In the lab, unstrained YFe3 (R-3m) shows an ordered moment of 1.77 μB (polycrystal, for Fe, 2 K, mean over Fe sites).
Q: What does PBE give for YFe<sub>3</sub> intermetallic (R-3m, #166) (biaxial ε<sub>∥</sub> = +0.8%, (0001) plane)?
A: The density of states within about 0.4 eV of the Fermi level is 1.006 states/eV per atom, the spin polarisation near the Fermi level is -20.34 %, the largest spin moment on one atom is 2.244 μB, the energy relative to the unstrained cell is 0.982 meV/atom and the mean in-plane stress, positive in tension is 1.335 GPa.

Q: What does PBEsol give for ordered W<sub>0.5</sub>Mo<sub>0.5</sub>GeSi (Cm, #8) (biaxial ε<sub>∥</sub> = -1%, (001) plane)?
A: The density of states within about 0.4 eV of the Fermi level is 0.171 states/eV per atom, the energy relative to the unstrained cell is 4.856 meV/atom and the mean in-plane stress, positive in tension is -5.506 GPa.

Task: estimate the RPBE result for niobium molybdenum sulfide (NbMo<sub>3</sub>S<sub>8</sub>) (P-6m2, #187) (remark: doubtful).
Answer: density of states within about 0.4 eV of the Fermi level 0.186 states/eV per atom

Q: What does optB88-vdW give for ZrMo₂ReS₈ (zirconium molybdenum rhenium sulfide) (P3m1) (remark: doubtful)?
A: The density of states within about 0.4 eV of the Fermi level is 0.287 states/eV per atom.

Q: What does PBE give for Nb5TiN6 (P-3m1)?
A: The density of states within about 0.4 eV of the Fermi level is 0.469 states/eV per atom.

Q: What does PBE give for TiNb2MoCo8 (P-4m2)?
A: The density of states within about 0.4 eV of the Fermi level is 1.577 states/eV per atom, the spin polarisation near the Fermi level is -13.07 % and the largest spin moment on one atom is 0.549 μB.

Task: estimate the PBE result for rock-salt YS (Fm-3m).
Answer: density of states within about 0.4 eV of the Fermi level 0.431 states/eV per atom

Q: What does rev-vdW-DF2 give for GeSi<sub>3</sub>C<sub>3</sub>Sn (P3m1, #156) (biaxial ε<sub>∥</sub> = -1%, (0001) plane)?
A: The density of states within about 0.4 eV of the Fermi level is 0.173 states/eV per atom, the energy relative to the unstrained cell is 3.019 meV/atom and the mean in-plane stress, positive in tension is -2.957 GPa.

Task: estimate the r2SCAN result for theta-Al2Cu (I4/mcm).
Answer: density of states within about 0.4 eV of the Fermi level 0.315 states/eV per atom

Task: estimate the PBEsol result for ruthenium cobalt nickel silicide (RuCo<sub>2</sub>NiSi<sub>8</sub>) (Cm, #8) (+2% strain along [001], no Poisson relaxation).
Answer: density of states within about 0.4 eV of the Fermi level 0.362 states/eV per atom, energy relative to the unstrained cell 4.205 meV/atom and uniaxial stress, positive in tension 5.093 GPa

Task: estimate the optB88-vdW result for Nb3WO8 (Cmmm) (at 12 GPa).
Answer: density of states within about 0.4 eV of the Fermi level 0.434 states/eV per atom

Q: What does r2SCAN give for ordered Hf<sub>0.5</sub>Zr<sub>0.5</sub>TiMoN<sub>3</sub> (Pm, #6) (biaxial ε<sub>∥</sub> = +1%, (001) plane)?
A: The density of states within about 0.4 eV of the Fermi level is 0.301 states/eV per atom, the energy relative to the unstrained cell is 2.931 meV/atom and the mean in-plane stress, positive in tension is 4.515 GPa.